Computed values

Within r2SCAN, AuIn2 in Fmm2 is found to have a V/N of 25 Å³/atom. In experiments on AuIn2 (Fm-3m), the volume is 22.91 Å³/atom (diffraction).